Crystal, Space group, System, Theory, Remark, Result, experiment
rutile TiO2, P42/mnm, "Sb substituting for Ti, 1 in 8", PBEsol, -, lattice parameter a 4.618 angstrom; lattice constant c 2.976 angstrom; average bond length at the dopant site (6 nearest neighbors) 2.003 angstrom; per-atom volume change ΔV/V0 2.196 %, -
C₂NbV, P6̄m2, -, r2SCAN, -, electronic density of states near the Fermi level (within about 0.4 eV) 0.518 states/eV per atom; spin polarization near EF 11.71 %; max. atomic spin moment ms 0.634 μB, -
CoFe₂Pd(110) surface, P4/mmm, 3.8 Å slab, PBE, -, electronic density of states near the Fermi level (within about 0.2 eV) 0.860 states/eV per atom; max. atomic spin moment ms 3.018 μB, -
Ag₅In₃, P3̄m1, -, PET-OMat-S (machine-learned potential), -, formation energy from the elements 0.0 eV atom⁻¹, -
2H-MoS₂, -, "Ta_Mo center, on 1 of 8 sublattice sites", PBE+D3(BJ), -, lattice parameter a 3.176 angstrom; lattice constant c 11.92 angstrom; average bond length at the dopant site (6 nearest neighbors) 2.430 angstrom; per-atom volume change ΔV/V0 0.482 %, -
Si₈TaW₃, P4/mmm, "Oᵢ (q = 0) center, 24-atom supercell", r2SCAN, -, max. displacement of host atoms 0.214 angstrom, -
TiSn2S3Se3, R3, "sheet, 3 layers", SevenNet-0+D3(BJ) (machine-learned potential), -, cleaving energy 0.4 J/m2, -
CdI2-type I₂Mg, -, "sheet, 4-layer", r²SCAN+D3(BJ), -, CBM depth below vacuum 2.5 eV, -
Al₂N₃Sc, Immm, "V_Al (q = 0) center, 30-atom supercell", LDA, doubtful, total spin magnetic moment of the cell 0.416 μB; max. atomic spin moment ms 0.081 μB, -
Li, Cmcm, -, PBEsol, -, "electronic density of states near the Fermi level (within about 0.4 eV) 0.469 states/eV per atom; direction-averaged Drude plasma frequency 6.481 eV; bulk resistivity × MFP, directional mean 9.778 10⁻¹⁶ Ω m²", Li (Im-3m): plasma energy 6.4 eV (by fitting optical data)
GaLuO3, Cm, -, PBEsol, -, average distance between Lu and its 4 nearest neighbours 2.119 angstrom, -
ordered Si₀.₅Ge₀.₅, P3m1, "P_Ge center, on 1 of 18 sublattice sites", PET-MAD-S 1.6 (machine-learned potential), -, substitutional energy 0.1 eV, -
Cd₂MgS₄Zn, Amm2, -, HSE06@PBE, -, calculated band gap 2.7 eV, -
Nb₂Se₆Ta, C2/m, -, PBE+D3(BJ), -, mean atomic volume 21 Å3/atom, -
Al4Sb2AsP, P-42m, -, PBE, -, formation energy from the elements -0.3 eV atom⁻¹, -
fluorite-type BaF₂, -, "Y_Ba center, on 1 of 8 sublattice sites", PET-OMat-S (machine-learned potential), -, substitutional energy 1.3 eV, -
CHf₂In MAX phase, -, biaxially strained by +1.5% in the ordered crystal's own (0001) plane, PBE, -, lattice parameter a 3.374 angstrom; lattice constant c 14.77 angstrom, "unstrained CHf2In (P63/mmc): a = 3.31 Å (powder, X-ray diffraction)"
CoFe₃, Immm, -, LDA, -, net spin moment 2.4 μB/atom, "Fe0.75Co0.25 (alloy, Im-3m): saturation moment per atom 2.45 μB (magnetization)"
L10 PdPt, -, with -0.5% equibiaxial strain applied parallel to (001), SCAN, doubtful, electronic density of states near the Fermi level (within about 0.4 eV) 1.432 states/eV per atom, -
spinel CdAl2S4, Fd-3m, "neutral S vacancy, 28-atom cell", HSE06, -, calculated maximum gap around the Fermi energy 2.016 eV; calculated energy of the lowest unoccupied state relative to the highest occupied state 2.016 eV, "undoped CdAl2S4 (I-4): band gap 3.94 eV (single crystal, 85 K, transmittance and reflectance)"
S₆ScTa, Pm, "sheet, layer number N = 1", optB88-vdW, doubtful, work function 4.4 eV, -
SeTeTi, P3m1, "sheet, layer number N = 1", PBE+D3(BJ), doubtful, work function 4.8 eV, -
In2GaPAs2, P3m1, "(11-20) surface, 4.2 Å film", MACE-MPA-0 (machine-learned potential), -, γ_surf 0.4 J/m2, -
CoFe₂Ni(110) surface, P4/mmm, 6.2 Å slab, PBE, -, average nearest-neighbour interatomic distance 2.411 angstrom; film thickness t from the outermost nuclear positions 4.190 angstrom; minimum interatomic distance 2.353 angstrom, -